Simulation summary

## CaF2-type CoSi₂
PBE results
average volume per atom: 13.0 Å³/atom
lab value: volume 12.87 Å³/atom (diffraction)

## Pb₈S₂Se₅Te (Pm)
rev-vdW-DF2 results
average volume per atom: 29.3 Å³/atom